Task: estimate the DFT-PBE result for MgZn2O3 (P-3m1) (at 12 GPa) (remark: without LO-TO splitting).
Answer: highest zone-center phonon 587 cm-1

Task: estimate the DFT-PBEsol result for LaHg₂ (P6/mmm) (-1% biaxial strain in the (0001) plane).
Answer: lowest optical phonon at the zone centre (negative if imaginary) 47.09 cm⁻¹

Task: estimate the DFT-PBE result for HfRu2IrO8 (Pmmm) (+4.5% biaxial strain in the (100) plane).
Answer: lattice constant a 3.082 Å, lattice constant b 6.830 Å, lattice constant c 6.851 Å, density 8.070 g/cm³, mean distance to the nearest neighbour 2.032 Å and shortest distance from Ir to its first shell of neighbours 2.038 Å

Q: What does DFT (r2SCAN) give for NaLiMg₂F₆ (Amm2) (at 10 GPa)?
A: The hole mass (harmonic mean over directions) is 2.289 m_e.

Task: estimate the DFT-PBE result for Nb₃TiN₄ (P6̄m2) (-1% biaxial strain in the (0001) plane).
Answer: lattice constant a 2.919 Å, lattice constant c 11.37 Å, density 7.575 g/cm³, mean distance to the nearest neighbour 2.197 Å, shortest distance from Ti to its first shell of neighbours 2.176 Å and longest distance from Ti to its first shell of neighbours 2.176 Å

Task: estimate the MACE-MPA-0 (machine-learned potential) result for cadmium metastannate (CdSnO₃) (R32) (+1.5% biaxial strain in the (0001) plane).
Answer: lowest optical phonon at the zone centre (negative if imaginary) 71.60 cm⁻¹

Q: What does MACE-MPA-0 (machine-learned potential) give for CsCrP2Se7 (C2) (-0.5% uniaxial strain along [100])?
A: The volume is 31 Å³/atom.

Task: estimate the PET-OMat-S (machine-learned potential) result for InAlSb₂ (P3m1).
Answer: volume 33 Å³/atom

Q: What does DFT-PBE give for GeSiCSn (P3m1)?
A: The volume is 19 Å³/atom.

Task: estimate the DFT-PBEsol result for strontium subnitride (Sr₂N) (R3̄m) (+0.8% uniaxial strain along [0001]).
Answer: lattice constant a 3.789 Å, lattice constant c 20.84 Å, density 3.639 g/cm³, mean distance to the nearest neighbour 2.577 Å, shortest distance from Sr to its first shell of neighbours 2.577 Å and longest distance from Sr to its first shell of neighbours 2.577 Å
When unstrained Sr2N (R-3m) is measured, a = 3.85 Å and the density is 3.547 g/cm³ (X-ray).

Task: estimate the DFT-PBE result for InAl₃O₆ (R3) (+1.5% biaxial strain in the (10-10) plane, other dimensions held) (remark: doubtful).
Answer: hole mass (harmonic mean over directions) 1.721 m_e

Task: estimate the DFT (r2SCAN) result for AgGaSSe (C2) (C2 order).
Answer: electron effective mass 0.12 m_e